First-principles data

1. ScSbO₄ (space group Cmmm, orthorhombic): DFT-r2SCAN ion-clamped dielectric constant (r²SCAN) 4.13
2. orthorhombic bismuth triborate: DFT-r2SCAN ion-clamped dielectric constant (r²SCAN) 4.15 [experiment: BiB3O6 (monoclinic, C2): electronic permittivity 2.9 (single crystal, along b, 300 K, polarized IR reflectivity)]
3. monoclinic lithium zirconate (space group C2/c, monoclinic): DFT-r2SCAN ion-clamped dielectric constant (r²SCAN) 3.87
4. delafossite silver indium oxide: DFT-r2SCAN ion-clamped dielectric constant (r²SCAN) 5.08
5. GaSr₂O₃Br (space group P4/nmm, tetragonal): DFT-r2SCAN ion-clamped dielectric constant (r²SCAN) 3.60
6. CdBa₂P₂ (space group Cmc2₁, orthorhombic): DFT-r2SCAN ion-clamped dielectric constant (r²SCAN) 8.69
7. baddeleyite-type NbON (space group P21/c): DFT-r2SCAN ion-clamped dielectric constant (r²SCAN) 9.39
8. Rb3Ca2F7 (space group I4/mmm): DFT-r2SCAN ion-clamped dielectric constant (r²SCAN) 2.05
9. In₃AsO₇ (space group P2₁/m, monoclinic): DFT-r2SCAN ion-clamped dielectric constant (r²SCAN) 4.41
10. defect chalcopyrite zinc indium selenide: DFT-r2SCAN ion-clamped dielectric constant (r²SCAN) 6.88 [experiment: ZnIn2Se4 (I-4): electronic permittivity 6.84 (film, nanostructure, transmittance and reflectance)]
11. BeCd₃S₄ (space group I4̄2m, tetragonal): DFT-r2SCAN ion-clamped dielectric constant (r²SCAN) 5.43
12. ordered GeSe₀.₂₅S₀.₇₅ (space group P1̄, triclinic): DFT-r2SCAN ion-clamped dielectric constant (r²SCAN) 11.21
13. ordered Cd₀.₅Zn₀.₅S (space group P4̄m2, tetragonal): DFT-r2SCAN ion-clamped dielectric constant (r²SCAN) 5.50
14. Er₂BaTe₄ (space group Pnma, orthorhombic): DFT-r2SCAN ion-clamped dielectric constant (r²SCAN) 7.63
15. Zn₂OS (space group I4̄2d, tetragonal): DFT-r2SCAN ion-clamped dielectric constant (r²SCAN) 5.16
16. Sr3Ga4O9 (space group P-1): DFT-r2SCAN ion-clamped dielectric constant (r²SCAN) 3.12